perovskite KMgF3 (Pm-3m)
functional: HSE06
computed Eg^dir: 9.91 eV

VBr3 (C2/m)
functional: r²SCAN+U
remark: the magnetic order is undecided
maximum local magnetic moment: 1.86 μ_B
saturation magnetisation μ_0M_s: 0.20 T
energetic preference for ferromagnetism over the lowest-lying alternative ordering: 0.0 meV per magnetic atom

BaZn3SnN4 (Cm)
functional: r²SCAN
net spin moment: 0.00 μ_B/atom

CoS (F-43m)
functional: r²SCAN
ρ: 4.26 g/cc
decomposition energy ΔEd (compound minus competing phases): -37 meV/atom
cohesive energy per atom: 4.35 eV atom⁻¹
experimental value: CoS (P63/mmc): density = 5.95 g/cm³, cohesive energy = 805 kJ/mol, or 4.17 eV per atom (heats of formation)

MnV2O6 (I4/mmm)
functional: r²SCAN+U
computed Eg^dir: 2.41 eV
experimental value: MnV2O6 (C2/m): smallest direct gap = 1.44 eV (powder, diffuse reflectance)

FeO2H (Pnnm)
functional: GGA-PBE
average volume per atom: 8.1 A^3/atom
experimental value: FeO2H (Cmc21): volume = 9.32 Å³/atom (diffraction)

Na4HgP2 (R-3m)
functional: GGA-PBE
net spin moment: 0.00 μ_B/atom

RhTe6 (R-3)
functional: r²SCAN+rVV10
ρ: 7.47 g/cc
decomposition energy ΔEd (compound minus competing phases): 49 meV/atom
cohesive energy per atom: 3.14 eV atom⁻¹
DOS at EF: 0.47 per eV per atom

Eu2SiS4 (P2_1/m)
functional: GGA-PBE
net spin moment: 2.00 μ_B/atom

TlAu2I3 (C2/m)
functional: HSE06
computed Eg: 2.11 eV

Mn6OF11 (Amm2)
functional: r²SCAN+U
net spin moment: 0.00 μ_B/atom

MnNiSb2 (P-3m1)
functional: r²SCAN
net spin moment: 0.00 μ_B/atom

FeSbF8 (C2/m)
functional: r²SCAN
net spin moment: 0.00 μ_B/atom

BaBe2O3 (P6_3/mmc)
functional: r²SCAN+rVV10
net spin moment: 0.00 μ_B/atom

YBS3 (P2_1)
functional: r²SCANh
average volume per atom: 22.9 A^3/atom

half-Heusler NbFeBi (F-43m)
functional: HSE06
computed Eg^dir: 2.30 eV

Ti3Te4 (P-3m1)
functional: r²SCAN+D4
ρ: 6.16 g/cc
decomposition energy ΔEd (compound minus competing phases): 82 meV/atom
DOS at EF: 0.56 per eV per atom

B2SO6 (P6/mcc)
functional: PBE0
average volume per atom: 14.6 A^3/atom

TiCoZnAl4 (P4/mmm)
functional: r²SCAN
ρ: 4.50 g/cc
decomposition energy ΔEd (compound minus competing phases): 2 meV/atom
cohesive energy per atom: 4.03 eV atom⁻¹
DOS at EF: 0.38 per eV per atom

Li3PS4 (I-42m)
functional: r²SCAN+rVV10
net spin moment: 0.00 μ_B/atom

Lu2HO2F (P42mc)
functional: r²SCAN+rVV10
enthalpy of formation: -3.30 eV atom⁻¹

PbSn2BrF5 (P4mm)
functional: r²SCAN+rVV10
enthalpy of formation: -2.23 eV atom⁻¹

PSI2Br (Pnma)
functional: r²SCAN+D4
net spin moment: 0.00 μ_B/atom

Rb3HgCl5 (Fm-3m)
functional: r²SCAN+rVV10
enthalpy of formation: -1.73 eV atom⁻¹